Computed values

HISS+SOC run on AgCuSc2Se4 [I-42m], +1.5% uniaxial strain along [001], other dimensions held finished: theoretical lowest direct band-gap energy E_dir = 2.664 eV
HISS run on K2InH5 [P4/mmm] finished: theoretical lowest direct band-gap energy E_dir = 2.862 eV, harmonic mean of the directional hole effective masses = 0.746 m₀, G_H = 10.15 GPa, aggregate Young's modulus Y (VRH) = 25.49 GPa, C11 = 34.18 GPa, C12 = 1.44 GPa
hybrid DFT (HSE06) run on hexagonal boron nitride, +2.4% (0001) biaxial strain, out-of-plane dimension fixed finished: theoretical lowest direct band-gap energy E_dir = 5.791 eV [lab value: BN (hexagonal layered, P63/mmc): smallest direct gap 6.36 eV (film, 300 K, photocurrent excitation spectroscopy)]
DFT (LDA) run on Cu2InScSe3S [P1] finished: theoretical lowest direct band-gap energy E_dir = 0.914 eV
hybrid DFT (HSE06) run on Sc2In2GaN5 (scandium indium gallium nitride) [C2/m] finished: theoretical lowest direct band-gap energy E_dir = 2.711 eV
DFT (r2SCAN) run on alpha-SnS [Pnma], -2% uniaxial strain along [001] finished: theoretical lowest direct band-gap energy E_dir = 1.484 eV [lab value: unstrained SnS (alpha-SnS, orthorhombic Pnma): smallest direct gap 1.3 eV (single crystal, 300 K, spectroscopic ellipsometry)]
DFT (LDA) run on CdAlAsSe [R3m], -1% biaxial strain in the (0001) plane finished: theoretical lowest direct band-gap energy E_dir = 0.837 eV
WC run on Y2ScInN4 (yttrium scandium indium nitride) [Pmmm], 2.5 GPa finished: theoretical lowest direct band-gap energy E_dir = 0.659 eV
HSE12 run on Ag2ZnSiO4 [Pc], uniaxial strain ∥ [001]: -0.5% finished: theoretical lowest direct band-gap energy E_dir = 2.806 eV, E_strain = 0.090 meV atom⁻¹, applied uniaxial stress (σ > 0 for tension) = -0.414 GPa
DD-RSH-CAM run on ordered In0.25Al0.75N [Pm], +2% isotropic strain within the (010) plane finished: theoretical lowest direct band-gap energy E_dir = 3.473 eV
hybrid DFT (HSE06) run on CdHgSeTe [Pmm2] finished: theoretical lowest direct band-gap energy E_dir = 0.517 eV
hybrid DFT (HSE06) run on yttrium niobate [P2/c] finished: theoretical lowest direct band-gap energy E_dir = 5.329 eV [lab value: YNbO4 (C2/c): band gap 4.4 eV (transmittance)]
r²SCAN0 run on Cu2CdSnSe3Te [Cm], -1.5% biaxial strain in the (010) plane finished: theoretical lowest direct band-gap energy E_dir = 1.416 eV
DFT (LDA) run on ordered Hf0.5Zr0.5S2 [P-3m1], +2.25% isotropic strain within the (0001) plane finished: theoretical lowest direct band-gap energy E_dir = 1.143 eV
BEEF-vdW run on Pb3MgSnTe5 (lead magnesium tin telluride) [R3m] finished: theoretical lowest direct band-gap energy E_dir = 0.752 eV
TM run on ordered GaSb0.4As0.6 [I-4m2] (remark: doubtful: the cell isn't fully relaxed) finished: theoretical lowest direct band-gap energy E_dir = 0.406 eV [lab value: GaSb0.4As0.6 (alloy, F-43m): band gap 0.95 eV (298 K, E0 transition; flash-evaporated films and bulk samples, optical measurement)]
hybrid DFT (HSE06) run on SnPb3SSe3 [R3m] finished: theoretical lowest direct band-gap energy E_dir = 0.355 eV
hybrid DFT (HSE06) run on GeSiC2 [R3m], at 15 GPa finished: theoretical lowest direct band-gap energy E_dir = 2.914 eV
DFT (r2SCAN) run on BaCdSe2 (barium cadmium selenide) [P6_3/mmc] finished: theoretical lowest direct band-gap energy E_dir = 1.589 eV
HLE17 run on SrZrN2 (strontium zirconium nitride) [R-3m], +2.4% isotropic strain within the (0001) plane finished: theoretical lowest direct band-gap energy E_dir = 1.278 eV
rVV10 run on HfW2O8 [P-3m1], +1.6% biaxial strain in the (0001) plane, other dimensions held (remark: doubtful: it relaxed to a cell whose proportions differ from the given one's by over 8%) finished: theoretical lowest direct band-gap energy E_dir = 3.693 eV
LC-ωPBE run on CsRbSr2P2 [P4mm] finished: theoretical lowest direct band-gap energy E_dir = 6.599 eV
DFT (PBEsol) run on YInS2 (yttrium indium sulfide) [R-3m] finished: theoretical lowest direct band-gap energy E_dir = 1.629 eV
GW (G0W0@r²SCAN) run on K2Na2SiO4 [C2/m] finished: theoretical lowest direct band-gap energy E_dir = 2.002 eV